First-principles data

Crystal & Space group & measured & Method & V/N [Å3/atom] \\
\hline
RbAsSe₂ & Pbcm & RbAsSe2 (C2/c): volume 32.94 Å³/atom (diffraction) & r²SCAN+rVV10 & 31.1 \\